Calculated properties

r2SCAN run on GaHgNi3S2 (R-3m) finished: formation energy = -0.36 eV/atom
r²SCAN+rVV10 run on Al3Lu2LiC4 (Pm) finished: theoretical bandgap energy = 0.35 eV
PBEsol run on ThRhPd2 (P4/mmm) finished: resistivity of a square wire of width 8 nm at 300 K = 15.6 μΩ cm
r²SCAN+U run on NiSrO2 (Cmcm) finished: formation energy = -2.01 eV/atom
a fit to the RPA's screening (on r²SCAN's bands) run on zinc-blende beryllium selenide (F-43m) finished: inverse screening length = 1.27 Å⁻¹
r2SCAN run on Na2SiO6 (P321) finished: ε(0) = 6.7
r²SCAN+rVV10 run on Tl3SeO3F (R3m) finished: net magnetization = 0.00 Bohr magnetons per atom
PBEsol run on Zr6MoTe2 (P-62m) finished: volume = 21.2 Å^3/atom
r2SCAN run on Pb3Ag2Ca3Li (P-6m2) finished: volume = 25.8 Å^3/atom
PBEsol run on IrMg2H3 (Fmmm) finished: volume = 11.0 Å^3/atom
HSE06 run on Cs2NaBiCl6 (I4/m) finished: theoretical bandgap energy = 4.72 eV [expt.: Cs2NaBiCl6 (Fm-3m): optical gap 3.42 eV (UV-vis absorption)]
PBEsol run on AlGaY3Si4 (P3m1) finished: formation energy = -0.66 eV/atom
HSE06 with spin-orbit coupling run on Rb2Po2O5 (Pba2) finished: Rashba parameter at the conduction band minimum (HSE06) = 2.50 eV Å, proportion of conduction band edge spin polarization along one axis, HSE06 hybrid functional = 86 %, overall single-axis fraction of the CBM spin texture (HSE06) = 63 %, valence-band-edge valley splitting calculated with HSE06 = 0.000 meV, difference between the minimum direct gap and the fundamental gap (HSE06+SOC) = 0.01 eV
r2SCAN run on MoCaBa3O7 (P2/m) finished: crystallographic density Dx = 5.71 g cm⁻³, decomposition energy ΔEd (compound minus competing phases) = -1 meV atom⁻¹, crystal binding energy relative to isolated atoms = 5.73 eV/atom
the Bethe-Salpeter equation (on r²SCAN's bands) run on sodium hexachloropalladate (Na2PdCl6) (R-3) finished: Eb^BSE (lowest singlet exciton) = 1.293 eV, first bright exciton energy above S1 = 692 meV, total oscillator strength of the first bright excitonic transition = 0.22 per nm³, exciton singlet–triplet splitting = 320.8 meV
r²SCAN+rVV10 run on PtK2Te2 (Immm) finished: frequency of the lowest-lying optical mode = 48 1/cm, top of the phonon spectrum at Γ with the LO–TO correction applied = 187 1/cm
r2SCAN run on gallium(I) chloride (GaCl) (Cmcm) finished: net magnetization = 0.00 Bohr magnetons per atom
r²SCAN+rVV10 run on zirconium(II) bromide (ZrBr2) (P63/mmc) finished: volume = 24.9 Å^3/atom
r2SCAN run on thallium metaniobate (TlNbO3) (C2/c) finished: formation energy = -2.32 eV/atom
r2SCAN run on Zn5Pt4Ge3 (P-42m) finished: net magnetization = 0.00 Bohr magnetons per atom
HSE06 run on tetragonal silicon(IV) sulfide (I-42d) finished: theoretical bandgap energy = 4.20 eV
HSE06 run on ThZnN2 (R-3m) finished: theoretical bandgap energy = 3.07 eV
r2SCAN run on SrMg2As2 (P-3m1) finished: heavier-carrier mean m* = 0.64 m₀
r²SCAN+rVV10, from the optical spectrum run on SnSc2C MAX phase finished: free-carrier plasma frequency ωp = 4.72 eV